Calculated properties

We ran r²SCAN on Sc4GaGeC2 [#187] and found that its density of states N(E) averaged over approximately EF ± 0.2 eV is 0.317 states/eV per atom.

We ran HSE on the (110) face of MgIr4 [#87] (4.3 Å thin film) and found that its density of states N(E) averaged over approximately EF ± 0.2 eV is 0.550 states/eV per atom.

When the (10-10) surface of CaC6 [R-3m] (5.0 Å film) is calculated with HSE (remark: doubtful), the density of states N(E) averaged over approximately EF ± 0.2 eV is 0.219 states/eV per atom.

We ran r²SCAN on the (11-20) face of Ir2BiO6 [#162] (5.3 Å thin film) (remark: not the ground state) and found that its density of states N(E) averaged over approximately EF ± 0.2 eV is 0.482 states/eV per atom, its spin polarisation near the Fermi level is -52.74 % and its largest atomic spin magnetic moment is 0.259 Bohr magnetons.

We ran r²SCAN on the (110) surface of CaY8 [I4/mmm] (7.5 Å film) and found that its density of states N(E) averaged over approximately EF ± 0.2 eV is 2.171 states/eV per atom.

When the (001) face of Zr3Al2O [#213] (7.3 Å thin film) is calculated with LDA, the density of states N(E) averaged over approximately EF ± 0.2 eV is 0.728 states/eV per atom.

We ran GGA-PBEsol on Sc4Ni5Zn [#123] and found that its density of states N(E) averaged over approximately EF ± 0.2 eV is 0.594 states/eV per atom, its polycrystalline shear modulus in the Voigt-Reuss-Hill approximation is 51.45 GPa, its Hill-averaged Young's modulus is 135.8 GPa, its elastic stiffness c11 is 173.1 GPa, its elastic stiffness c12 is 108.7 GPa and its elastic stiffness c13 is 91.48 GPa.

We ran r²SCAN on UGeTe [I4/mmm] and found that its density of states N(E) averaged over approximately EF ± 0.2 eV is 1.111 states/eV per atom, its spin polarisation near the Fermi level is 79.29 % and its largest atomic spin magnetic moment is 2.120 Bohr magnetons. Measurements on it find an ordered moment of 1.5 μB (for U, 4 K, neutron powder diffraction).

We ran r²SCAN+D3(BJ) on the (10-10) face of Ru3PtGa4 [#166] (4.9 Å thin film) and found that its density of states N(E) averaged over approximately EF ± 0.2 eV is 0.860 states/eV per atom.

We ran GGA-PBEsol on the (001) face of Sc2IrO6 [#136] (9.3 Å thin film) and found that its density of states N(E) averaged over approximately EF ± 0.2 eV is 0.762 states/eV per atom.

We ran LDA on the (001) face of MgScGa [#62] (8.3 Å thin film) and found that its density of states N(E) averaged over approximately EF ± 0.2 eV is 1.106 states/eV per atom.

We ran GGA-PBEsol on the (10-10) face of V4Au2CN [#164] (10.1 Å thin film) and found that its density of states N(E) averaged over approximately EF ± 0.2 eV is 0.862 states/eV per atom.

We ran GGA-PBEsol on the (100) face of Co2ZrGe2 [#139] (7.5 Å thin film) and found that its density of states N(E) averaged over approximately EF ± 0.2 eV is 1.136 states/eV per atom.

When the (110) face of RhCo [#141] (9.0 Å thin film) is calculated with LDA, the density of states N(E) averaged over approximately EF ± 0.2 eV is 1.889 states/eV per atom, the spin polarisation near the Fermi level is -12.42 % and the largest atomic spin magnetic moment is 1.833 Bohr magnetons.

We ran HSE on the (100) face of La4HfAs5 [#79] (14.1 Å thin film) and found that its density of states N(E) averaged over approximately EF ± 0.2 eV is 0.190 states/eV per atom.

When the (101) surface of TiAu2 [I4/mmm] (6.3 Å film) is calculated with r²SCAN, the density of states N(E) averaged over approximately EF ± 0.2 eV is 0.730 states/eV per atom, the spin polarisation near the Fermi level is 27.16 % and the largest atomic spin magnetic moment is 0.830 Bohr magnetons.